At the rev-vdW-DF2 level, Ga2B2N3As (Pmm2) shows a volume of 14 Å³ per atom.
In experiments on unstrained InP3O9 (Cc), the volume is 13.12 Å³/atom (diffraction). According to r²SCAN, InP3O9 (Cc) (-1% biaxial strain in the (001) plane) has a volume of 13 Å³ per atom.
According to GGA-PBE, HfGeTi2O8 (P2) has a volume of 12 Å³ per atom.
According to MACE-MPA-0+D3(BJ) (machine-learned potential), Ag5F3I2 (Immm) (under an applied pressure of 1.5 GPa) has a volume of 19 Å³ per atom.
Measurements on Ag (Fm-3m) find a volume of 17.06 Å³/atom (diffraction). At the GFN1-xTB (tight binding) level, Ag (silver) (Im-3m) shows a volume of 19 Å³ per atom.
As measured, HgSe (F-43m) has a volume of 28.07 Å³/atom (diffraction). At the PET-MAD-S 1.6 (machine-learned potential) level, zinc-blende HgSe (F-43m) shows a volume of 30 Å³ per atom.
At the optB88-vdW level, ordered Sc0.5Ga0.5N (P4/mmm) (uniaxially strained by +1.6% along [110]) shows a volume of 11 Å³ per atom.
At the PET-OMat-S (machine-learned potential) level, K2SBr3I3 (R3m) shows a volume of 37 Å³ per atom.